Simulation summary

GaAlAs2 (Pmn2_1)
functional: GFN1-xTB (tight binding)
cell volume per atom: 23 Å³/atom

Mo2TiS6, two-dimensional crystal
functional: DFT-PBE
electron work function: 5.7 eV

Cr2WTaP4 (Amm2), at 9 GPa
functional: DFT-r2SCAN
cell volume per atom: 13 Å³/atom

BaSrPt2O6 (P-6m2), at 7.5 GPa
functional: HSE03
theoretical minimum direct band gap: 3.528 eV

Ga3PAsSb (Imm2), +1% biaxial strain in the (001) plane, other dimensions held
functional: DFT-PBEsol
strain energy: 1.949 meV/atom
average in-plane normal stress (+ tensile, − compressive): 1.452 GPa

GeSi9 (I-4), on the lattice of SnSi9
functional: DFT-r2SCAN
hole conductivity effective mass (directional harmonic mean): 0.203 m0

AlBiHgTe4 (I-4)
functional: PET-OMAD-S (machine-learned potential)
ΔH_f: -0.2 eV/atom

Al2TaSc (Pmn2_1), +2% biaxial strain in the (001) plane
functional: DFT-PBEsol
lattice parameter along the a axis: 3.845 Å
b-axis lattice constant: 7.610 Å
length of lattice vector c: 5.114 Å
calculated density: 6.213 g/cm3
avg. NN distance r_NN: 2.665 Å
minimum first-shell distance around Ta: 2.702 Å

IrRu (R-3m), +2.4% shear strain between [0001] and [1-100]
functional: DFT-r2SCAN
theoretical E_gap: 0.0 eV

hessite (Ag2Te), +3% biaxial strain in the (001) plane
functional: PET-OMat-S (machine-learned potential)
cell volume per atom: 24 Å³/atom
expt.: unstrained Ag2Te (P21/c): volume 22.61 Å³/atom (diffraction)

Al6Co5Rh (P4/mmm)
functional: MACE-MPA-0 (machine-learned potential)
G_Hill: 112.4 GPa
Hill-averaged Young's modulus: 282.0 GPa
C11: 313.4 GPa
C12: 128.4 GPa
C13: 134.6 GPa
C33: 299.6 GPa

1T-HfSe2, +4.5% shear strain between [11-20] and [0001]
functional: DFT-HSE06
theoretical minimum direct band gap: 2.101 eV
expt.: unstrained HfSe2 (1T, P-3m1): smallest direct gap 2.02 eV (reflectivity)

tetragonal SnBaF4, -1.6% biaxial strain in the (001) plane
functional: PBE+D3(BJ)
out-of-plane strain normal to (001): 2.030 %

GaInSc2N4 (Fmmm)
functional: DFT (LDA)
ΔH_f: -1.2 eV/atom

SiC5 (P3m1)
functional: DFT-r2SCAN
lattice parameter along the a axis: 2.726 Å
length of lattice vector c: 6.744 Å
calculated density: 3.371 g/cm3
avg. NN distance r_NN: 1.589 Å

Fe3Co2Pd (P4/mmm), on the lattice of Fe3Co2Ni
functional: DFT-PBEsol
density of states N(E) averaged over approximately E_F ± 0.2 eV: 0.972 states/eV per atom
spin polarization around the Fermi energy: -74.46 %
maximum local spin moment: 2.726 Bohr magnetons

Al8Cr4Gd (I4/mmm)
functional: PBE+U
magnetic moment per atom: 0.0 Bohr magnetons per atom

AlScO3 perovskite (Pnma), +0.75% biaxial strain in the (010) plane
functional: rigid-ion Morse (force field)
cell volume per atom: 10 Å³/atom
expt.: unstrained AlScO3 (Pnma): volume 9.30 Å³/atom (283 K, diffraction)

TiMoN2 (P63/mmc), +2% biaxial strain in the (0001) plane
functional: DFT-PBEsol
out-of-plane strain normal to (0001): -0.835 %

Se (P3_121)
functional: PET-OMAD-S+D3(BJ) (machine-learned potential)
G_Hill: 14.74 GPa
Hill-averaged Young's modulus: 39.71 GPa
VRH Poisson's ratio: 0.347
expt.: shear modulus 9 GPa, Young's modulus 24 GPa, Poisson's ratio 0.27

CSi2O6 (C2)
functional: DFT-r2SCAN
cell volume per atom: 10 Å³/atom

Cu2MgO3 (P3m1)
functional: DFT-PBE
remark: doubtful
magnetic moment per atom: 0.1 Bohr magnetons per atom

NaLiTaNbO6 (C2)
functional: optB88-vdW
cell volume per atom: 13 Å³/atom

PtSSe (Cm)
functional: rVV10
calculated density: 8.274 g/cm3
avg. NN distance r_NN: 2.481 Å
lattice parameter along the a axis: 10.25 Å
b-axis lattice constant: 7.448 Å
length of lattice vector c: 6.441 Å
conventional-cell β: 90.11 deg

C54-TiSi2
functional: DFT-r2SCAN
density of states N(E) averaged over approximately E_F ± 0.2 eV: 0.343 states/eV per atom

rock-salt ZrC (Fm-3m)
functional: DFT-PBEsol
calculated density: 6.760 g/cm3
lattice parameter along the a axis: 4.664 Å
mean Zr-site bond distance (CN = 6): 2.332 Å
expt.: density 6.7 g/cm³ (ceramic, bulk density), a = 4.689 Å (NaCl type)

ZnCo3N (Pm-3m)
functional: MACE-MPA-0 (machine-learned potential)
v_L (polycrystal): 6.421 km/s
polycrystalline shear wave velocity: 3.293 km/s
Θ_D (elastic): 503.2 K

rocksalt NbC, at 4.5 GPa
functional: PET-MAD-S 1.6 (machine-learned potential)
remark: without LO-TO splitting
highest-frequency Γ mode without LO–TO splitting: 429 1/cm
expt.: NbC (Fm-3m) at ambient pressure: zone-centre TO phonon 17 THz (zone-centre optical mode, TO and LO not distinguished)

WTi (Cmmm), +3.6% shear strain between [010] and [100]
functional: DFT-r2SCAN
density of states N(E) averaged over approximately E_F ± 0.2 eV: 1.272 states/eV per atom
⟨v_F⟩: 4.241 10⁵ m/s

Al2In2Ba (Imm2)
functional: r²SCAN+D3(BJ)
remark: doubtful: it includes the strain energy of another functional's geometry
ΔH_f: -0.4 eV/atom

YSc2In2N5 (Immm), +1.6% biaxial strain in the (001) plane, other dimensions held
functional: HSEsol
theoretical E_gap: 1.8 eV

w-BN, +2% biaxial strain in the (0001) plane
functional: DFT-PBE
lattice parameter along the a axis: 2.603 Å
length of lattice vector c: 4.211 Å
calculated density: 3.334 g/cm3
avg. NN distance r_NN: 1.579 Å
minimum first-shell distance around N: 1.579 Å
longest N–X distance (X = first-shell neighbor): 1.593 Å
expt.: unstrained BN (w-BN, P63mc): a = 2.55, c = 4.213 Å (298 K, X-ray structural analysis); unstrained BN (wurtzite, P63mc): density 3.48 g/cm³ (300 K)